{"compound": "HfCu8In3", "space_group": "R3m", "method": "r2SCAN", "calculated band gap Eg [eV]": 0.0}
{"compound": "C12H9BrCl2N2O4", "space_group": "P-1", "method": "r2SCAN+rVV10", "E_hull [meV/atom]": 327, "energy of cohesion [eV per atom]": 4.88, "ρ [g/cm3]": 1.87}
{"compound": "V9S8", "space_group": "P1", "method": "r2SCAN", "hole effective mass at 24 degrees from the crystallographic c direction [mₑ]": 1.4, "mh at 27° to the (100) plane normal [mₑ]": 2.9, "hole effective mass mh* at 3° from the b* axis [mₑ]": 26}
{"compound": "hexagonal ZnIn2S4", "space_group": "P63mc", "method": "r2SCAN+rVV10", "effective mass of electrons [mₑ]": 0.18}
{"compound": "NiPtCuZn", "space_group": "F-43m", "method": "r2SCAN", "average QTAIM atomic volume of Ni [Å^3]": 11.4, "average QTAIM atomic volume of Pt [Å^3]": 18.2, "average QTAIM atomic volume of Cu [Å^3]": 10.5, "average QTAIM atomic volume of Zn [Å^3]": 10.2}
{"compound": "Cs2HgCl2F2", "space_group": "I4/mmm", "method": "r2SCAN+rVV10", "effective mass of electrons in the (001) plane [mₑ]": 0.75, "conduction-band effective mass along c [mₑ]": 0.40}
{"compound": "Ba2GeTe2S2", "space_group": "P21/m", "method": "r2SCAN+rVV10", "incompressibility [GPa]": 32}
{"compound": "RuRh6Pd", "space_group": "P4/mmm", "method": "r2SCAN", "hyperbolic bandwidth [eV]": 0.00, "average interband ε₂ between 800 and 2500 nm": 105}
{"compound": "1T-HfS2", "space_group": "P-3m1", "method": "HSE06", "calculated minimum vertical gap between the valence and conduction bands [eV]": 2.78, "calculated band gap in the presence of spin-orbit coupling [eV]": 1.85, "calculated minimum direct band gap with spin-orbit coupling [eV]": 2.77, "experimental value": "band gap 2.06 eV (an indirect gap, at 20 K, by optical transmittance and thermoreflectance, on a single crystal)"}
{"compound": "SrGe3", "space_group": "I4/mmm", "method": "r2SCAN", "ωp [eV]": 4.76, "root-mean-square Fermi velocity [×10⁵ m/s]": 7.51, "ρ0λ product [×10⁻¹⁶ Ω m²]": 17.9, "smallest intraband plasma frequency [eV]": 2.61, "ωp,max [eV]": 5.53, "electrical resistivity times electron mean free path (ρ·λ) for transport along the best axis [×10⁻¹⁶ Ω m²]": 13.9}
{"compound": "Rb2LiPuBr5", "space_group": "Cmc21", "method": "r2SCAN+U", "E_hull [meV/atom]": 0.0, "ρ [g/cm3]": 4.37}
{"compound": "Ba3GdInS6", "space_group": "R-3c", "method": "r2SCAN+rVV10", "average QTAIM atomic volume of Ba [Å^3]": 26.3, "average QTAIM atomic volume of Gd [Å^3]": 17.6, "average QTAIM atomic volume of In [Å^3]": 14.5, "average QTAIM atomic volume of S [Å^3]": 30.3}
{"compound": "CaY2RhO6", "space_group": "P21/c", "method": "r2SCAN", "formation energy per atom [eV per atom]": -2.8}
{"compound": "RbAg2PSeS3", "space_group": "Cm", "method": "r2SCAN", "occupied Se 4p band center relative to the valence band maximum [eV]": -2.80, "3p orbital population per S atom (occupied states)": 4.7, "occupied S 3p band center relative to the valence band maximum [eV]": -3.31}
{"compound": "CaLaMnRuO6", "space_group": "Pc", "method": "HSE06", "calculated band gap Eg [eV]": 0.8}
{"compound": "BaSrCuGe", "space_group": "R3m", "method": "r2SCAN+rVV10", "ωp [eV]": 2.65, "root-mean-square Fermi velocity [×10⁵ m/s]": 3.76, "ρ0λ product [×10⁻¹⁶ Ω m²]": 27.9, "smallest intraband plasma frequency [eV]": 1.44, "ωp,max [eV]": 3.09, "electrical resistivity times electron mean free path (ρ·λ) for transport along the best axis [×10⁻¹⁶ Ω m²]": 21.3}
{"compound": "ScPd6Al5", "space_group": "Cmmm", "method": "r2SCAN", "unscreened Drude plasma energy [eV]": 5.59, "unscreened plasma energy (minimum over polarisation directions) [eV]": 5.19, "lowest volume plasmon energy Ep [eV]": 16.69, "−ε′/ε″ (633 nm)": 0.29, "absorptance averaged over the solar spectrum in the opaque limit [%]": 36, "light transmittance τv of a 10 nm layer [%]": 35}
{"compound": "UNpCl6", "space_group": "R-3", "method": "HSE06", "calculated band gap Eg [eV]": 2.7}
{"compound": "Rb3KAs2O5", "space_group": "Cm", "method": "HSE06", "calculated band gap Eg [eV]": 4.6}
{"compound": "Na2Co(SeO4)2·2H2O", "space_group": "P-1", "method": "r2SCAN+U", "hole effective mass mh* at 5° from the b* axis [mₑ]": 17, "hole effective mass at 3° from [101] [mₑ]": 30}
{"compound": "Zr2Cr4Ge3C3", "space_group": "C2/c", "method": "r2SCAN", "EF-referenced center of mass of the occupied Ge 4p partial DOS [eV]": -4.06, "2p orbital population per C atom (occupied states)": 3.3, "EF-referenced center of mass of the occupied C 2p partial DOS [eV]": -4.42}
{"compound": "PdPtCu", "space_group": "I4mm", "method": "r2SCAN", "N(EF) including spin-orbit coupling [per eV per atom]": 0.95}
{"compound": "La4NiIn", "space_group": "P21/m", "method": "r2SCAN", "In magnetic moment [μ_B]": -0.04}
{"compound": "V12PdGa3", "space_group": "Pmmm", "method": "r2SCAN", "normalized volume derivative of the magnetic moment, (V/M)(dM/dV)": 8.18, "hydrostatic bulk modulus [GPa]": 147}